Computed values

We ran GGA-PBEsol on In₂PbI₆ [R3] (remark: doubtful) and found that its ε(0) is 14.
We ran GGA-PBEsol on HfTiRuN₃ [I4mm] and found that its mean atomic volume is 10 A^3/atom.
We ran rSCAN on CsMg₄Sb₃ [P4/mmm] (at p = 2 GPa) and found that its mean atomic volume is 30 A^3/atom.
When Mg₂Pt [C2/c] is calculated with r²SCAN, the enthalpy of formation is -0.7 eV per atom. As measured, Mg2Pt (I4/mcm) has a formation enthalpy of -0.6758 eV/atom (powder, 298 K, solution calorimetry in tin).